First-principles data

Formula; Symmetry; Case; expt.; Theory; Calculated lowest direct band-gap energy E_dir [eV]
SnSiO4; Cmmm; (010) surface, 9.7 Å film; -; PBEsol; 1.377
zirconium titanium oxide ZrTiO4; C2/m; (110) facet, 10.9 Å film; bulk ZrTiO4 (alloy, Pbcn): band gap = 3.65 eV (diffuse reflectance at room temperature); PBEsol; 3.213
Ga2SeS; P63mc; sheet, 3 layers; -; HSE06@PBE; 2.166
zinc cadmium telluride ZnCdTe2; I-42d; (110) facet, 8.9 Å film; -; PBE0@PBE; 3.077
h-BN-type MgO(0001) surface; -; 12.7 Å film; bulk MgO (cubic, Fm-3m): band gap = 7.5 eV; PBEsol; 3.324
3C-AlN(110) surface; -; 6.2 Å film; AlN (F-43m): smallest direct gap = 5.93 eV (film, spectroscopic ellipsometry); HSE06; 3.948
hafnium zirconium sulfide HfZr2S6; P-3m1; -; -; r2SCAN; 0.557
monoclinic Ga2Se3; -; -; band gap = 1.98 eV (β, 300 K, electrical); HSE06@PBE; 1.951
GeSi3; R3m; (11-20) surface, 7.8 Å film, hydrogen-capped; -; HSE06; 1.866
scandium copper indium oxide ScCu2InO4; C2/m; (010) facet, 8.1 Å film; -; MS2; 0.761
alpha-cristobalite SiO2(001) surface; P4_32_12; 12.0 Å film; bulk SiO2 (P42/mnm): optical gap = 8.75 eV (single crystal, 290 K, optical absorption threshold); HSE06@PBE; 5.802
Ga2TeSe; P-3m1; 2D sheet, 1 layer; GaTe0.5Se0.5 (alloy, monoclinic, C2/m): band gap = 1.8 eV (nanostructure, photoluminescence); PBE0@PBE; 2.649